DFT results

Task: estimate the r2SCAN+rVV10 result for SrCdSCl2 [P2/m, No. 10].
Answer: crystal density 3.893 g/cc, mean nearest-neighbour (NN) spacing 2.733 angstrom, lattice constant a 7.069 angstrom, b 4.057 angstrom, length of lattice vector c 9.397 angstrom and lattice parameter β (conventional cell) 106.4 deg

Task: estimate the HSE06 hybrid DFT result for Ti4Si3O [Cmmm, No. 65].
Answer: calculated E_gap 0.00 eV

Q: What does DFT (PBEsol) give for PtCoAl [Pnma, No. 62]?
A: The frequency of the lowest Γ-point optical mode (negative values denote imaginary frequencies) is 52.18 cm^-1.

Q: What does r2SCAN meta-GGA give for Ba2NiP2 [I4/mmm, No. 139] (at 3 GPa)?
A: The volume per atom is 29.5 Å^3/atom.

Task: estimate the TASK result for Mn2GeCl6 [P-31m, No. 162].
Answer: net spin moment 1.11 μ_B/atom

Q: What does DFT (PBEsol) give for Ta2Nb3Hg [Cmmm, No. 65]?
A: The near-Fermi-level density of states (DOS, window half-width ≈ 0.2 eV) is 0.932 states/eV per atom, the VRH shear modulus G is 63.98 GPa, the polycrystalline Young's modulus (Hill) is 172.2 GPa, the ν_H is 0.345, the longitudinal acoustic velocity (polycrystalline average) is 4.552 km s⁻¹ and the polycrystalline transverse sound velocity is 2.211 km s⁻¹.

Q: What does optB86b-vdW give for AuPF6 [F-43m, No. 216] (remark: doubtful: it includes the strain energy of another functional's geometry)?
A: The energy relative to the Fm-3m phase is -46.41 meV atom⁻¹.

Q: What does OFR2 give for Zr6O2N [P-31m]?
A: The E_form is -1.70 eV per atom.

Task: estimate the DFT (PBEsol) result for Cu3Co2PtNi2 [Fmmm, No. 69].
Answer: B_0 208 GPa

Task: estimate the rMS-RPBEl result for YSc4InN6 [P3m1] (remark: doubtful: it includes the strain energy of another functional's geometry).
Answer: E_form -1.37 eV per atom

Q: What does r2SCAN-L give for W2CoPt [Pmmm, No. 47]?
A: The near-Fermi-level density of states (DOS, window half-width ≈ 0.2 eV) is 0.611 states/eV per atom, the average electron speed at the Fermi level is 4.014 10⁵ m/s, the spin polarization near E_F is 24.55 % and the maximum local spin moment is 0.808 μ_B.

Q: What does DFT-LDA give for C5Cl3MnO5Sn [P21/c, No. 14] (under biaxial strain of -1% in the (001) plane)?
A: The calculated lowest direct bandgap is 3.384 eV.

Task: estimate the r2SCAN+D3(BJ) result for Mo2Se3Te [Pm, No. 6].
Answer: volume per atom 22.3 Å^3/atom

Task: estimate the GLLB-SC result for InGaP2 [P3m1, No. 156] (under biaxial strain of +1.5% in the (0001) plane).
Answer: harmonic average of the effective mass of holes over crystal directions 0.234 m_e

Q: What does SevenNet-l3i5 (machine-learned potential) give for ZrTiO4 [Pmmm, No. 47] (-2.4% [010] uniaxial strain)?
A: The strain-induced change in total energy is 8.093 meV atom⁻¹ and the uniaxial normal stress (compression negative) is -9.027 GPa.

Q: What does DFT (PBEsol) give for Fe2AlB2 [Cmmm] (+0.8% biaxial strain in the (001) plane)?
A: The near-Fermi-level density of states (DOS, window half-width ≈ 0.2 eV) is 0.532 states/eV per atom, the spin polarization near E_F is -11.43 %, the maximum local spin moment is 1.176 μ_B, the strain-induced change in total energy is 1.660 meV atom⁻¹ and the average in-plane stress (σ_xx + σ_yy)/2 (tensile > 0) is 3.623 GPa.
Experimentally, unstrained Fe2AlB2 (Cmmm) has an ordered moment of 1.22 μB (for Fe, 5 K, SQUID saturation magnetization per Fe atom).

Task: estimate the DFT-LDA result for InGaSb2 [P3m1, No. 156] (remark: without LO-TO splitting).
Answer: highest phonon wavenumber at q = 0 (without LO–TO splitting) 214 cm^-1

Q: What does TM give for Ti6Si2BC [C2/m, No. 12] (under biaxial strain of +1% in the (001) plane)?
A: The calculated E_gap is 0.00 eV.

Task: estimate the PET-MAD-S 1.6 (machine-learned potential) result for Ga5AlN3As3 [P3m1] (+2.4% biaxial strain in the (0001) plane, other dimensions held).
Answer: strain-induced change in total energy 12.63 meV atom⁻¹ and average in-plane stress (σ_xx + σ_yy)/2 (tensile > 0) 4.829 GPa

Task: estimate the DFT (PBEsol) result for CuGaTi2Se6 [R3, No. 146].
Answer: E_form -0.73 eV per atom

Task: estimate the MEAM (force field) result for Pd3Cu7 [C2/m, No. 12] (-1.2% [001] uniaxial strain).
Answer: strain-induced change in total energy 0.850 meV atom⁻¹ and uniaxial normal stress (compression negative) -1.922 GPa

Task: estimate the DD-r2SCANH result for lakargiite (CaZrO3) (at 8 GPa).
Answer: calculated lowest direct bandgap 6.592 eV

Task: estimate the DFT (PBEsol) result for Ni6HfGe4 [P-6m2, No. 187].
Answer: volume per atom 12.8 Å^3/atom

Task: estimate the r2SCAN meta-GGA result for Li8Pb [I4/mmm, No. 139].
Answer: E_form -0.17 eV per atom